Computed values

With r2SCAN+D3(BJ)-ATM+SOC, we obtain for the (100) surface of Y8Ti in I4/mmm (10.4 Å film) an electron work function of 3.04 eV. Calculations on Sr3Pt8Zn in No. 8 with HSE12s yield a D(E) averaged from about 0.4 eV below to about 0.4 eV above EF of 0.353 states/eV per atom. With MACE-MPA-0 (machine-learned potential), we obtain for RhSbS(001) in No. 198 (thickness t = 9.0 Å) a surface energy per unit area of 0.86 J/m2. Calculations on Co2ZnAl3(101) in No. 123 (thickness t = 5.5 Å) with r²SCAN yield a net magnetic moment μ of 0.28 μ_B/atom. With HISS, we obtain for LaSc2BiO6 in No. 25 a calculated width of the largest electronic gap close to EF of 5.032 eV and a calculated HOMO-LUMO gap of 5.032 eV. With MS-B86bl, we obtain for CaSc2Pt3 in No. 123 a D(E) averaged from about 0.2 eV below to about 0.2 eV above EF of 0.537 states/eV per atom. With HSE06, we obtain for a two-dimensional structure of LaH2Cl an E_vac − E_CBM of 3.48 eV. With r²SCAN, we obtain for the V_{Cr}⁰ defect in Ag2Cr3TaS8 in No. 166 (cell size N_atoms = 28) (remark: doubtful: the moment doesn't fit the electron count, so bands are partly filled on this k-mesh) a calculated width of the largest electronic gap close to EF of 0.221 eV and a calculated HOMO-LUMO gap of 0.000 eV. Calculations on the Br_{S} defect (next to 3 Mo) in ordered W0.5Mo0.5STe in No. 160 (substituted fraction x = 1/8) with PBEsol (remark: doubtful: it includes the strain energy of another functional's geometry) yield a ΔE_sub of 1.04 eV. Calculations on Na2LiPSe4(100) in No. 82 (thickness t = 3.6 Å) with AM05 yield a calculated band gap Eg of 2.28 eV. Calculations on SnSeTe(001) in No. 62 (thickness t = 8.8 Å) with PBEsol yield a surface energy per unit area of 0.18 J/m2. Calculations on Ge9Si2C in No. 156 with HSE06 yield a D(E) averaged from about 0.4 eV below to about 0.4 eV above EF of 0.051 states/eV per atom. Calculations on the Ta_{Si}⁰ defect in Ta4CoSi in No. 97 (24-atom cell, chemical potentials of the pure elements) with WC (remark: doubtful: it includes the strain energy of another functional's geometry) yield an E_form of 4.00 eV. Calculations on ordered Zr0.5Ti0.5C(11-20) in No. 166 (thickness t = 4.8 Å) with r2SCAN+rVV10 (remark: doubtful: it includes the strain energy of another functional's geometry) yield a surface energy per unit area of 3.84 J/m2. Calculations on a two-dimensional structure of VPtSe4 in No. 12 (1L) with BEEF-vdW (remark: doubtful: the cells may differ in a second way, such as a distortion that only some of them made, so their differences needn't come from the stated change) yield a VBM depth below vacuum of 5.12 eV. With PBEsol+DMFT, we obtain for Ru5CoAl6 in No. 65 a calculated band gap Eg of 0.00 eV. Calculations on Ag3AuSe2 in No. 155 with PET-OMAD-S (machine-learned potential) yield a volume of 21.3 Å3/atom. As measured, Ag3AuSe2 (I4132) has a volume of 20.52 Å³/atom (diffraction). Calculations on Si substituting for Nb in cubic perovskite BaNbO3 in Pm-3m (1 in 7) with HSE06 yield a ΔE_sub of 1.72 eV. Calculations on the F_{i}⁰ defect in NaSnGaF6 in No. 149 (cell size N_atoms = 27) with HSE06 yield a maximum host-atom displacement of 1.951 Å. With HSE06, we obtain for the V_{Al}⁰ defect (site 3 of 3) in Al5N4P in No. 119 (cell size N_atoms = 50) a D(E) averaged from about 0.4 eV below to about 0.4 eV above EF of 0.079 states/eV per atom. Calculations on Y4AsTe3(100) in No. 139 (thickness t = 15.0 Å) with PBEsol yield a D(E) averaged from about 0.2 eV below to about 0.2 eV above EF of 0.448 states/eV per atom. Calculations on Ca2N2I(010) in No. 15 (thickness t = 8.1 Å) with PBEsol yield an E_vac − E_CBM of 2.62 eV. Calculations on Hf8Co4Sn3Sb in No. 8 with PET-OMat-S (machine-learned potential) yield a formation energy from the elements of -0.40 eV atom⁻¹. Calculations on a neutral Si vacancy in Y3Si in Pnma (32-atom cell) with r2SCAN+rVV10 yield a D(E) averaged from about 0.4 eV below to about 0.4 eV above EF of 1.122 states/eV per atom. With MACE-MPA-0+D3(BJ) (machine-learned potential), we obtain for ordered MgAl0.5Ga1.5Te4 in No. 5 an isotropic aggregate VS of 1.801 km/s and an elastic-constant Debye temperature TD of 189.2 K. Calculations on NaLi2Ba3SbBi2 in No. 38 with PBEsol yield an average distance from Li to its 12 nearest neighbors of 3.561 Å. Calculations on ordered MgS0.2Te0.2Se0.6 in No. 8 with SCAN (remark: doubtful: it includes the strain energy of another functional's geometry) yield a ΔH_mix relative to Mg5SSe4 (Imm2) and Mg5STe4 (Imm2) of 8.337 meV/atom. Calculations on the (100) surface of Hg2ZnSTe2 in I-4m2 (10.9 Å film) with HSEsol yield a calculated band gap Eg of 1.20 eV. With PET-OMAD-S (machine-learned potential), we obtain for wurtzite-derived Zn2PN3 a volume of 10.4 Å3/atom. With TPSS, we obtain for a two-dimensional structure of CdAt2 in No. 164 (2-layer slab) a calculated direct band gap of 1.905 eV. With mTASK, we obtain for the Mg_{Hf} defect in hafnium trisulfide (HfS3) in No. 11 (with 12.5% magnesium) (remark: doubtful: the cells may be in different spin or electronic states, so their differences needn't come from the stated change) a calculated width of the largest electronic gap close to EF of 1.436 eV and a calculated HOMO-LUMO gap of 0.599 eV. Measurements on undoped HfS3 (monoclinic P2_1/m, P21/m) find a band gap of 2.45 eV (single crystal, UV-VIS absorption). With PBEsol, we obtain for CrPdAs(001) in No. 62 (thickness t = 7.5 Å) a D(E) averaged from about 0.2 eV below to about 0.2 eV above EF of 0.520 states/eV per atom and a degree of spin polarisation around EF of 56.04 %.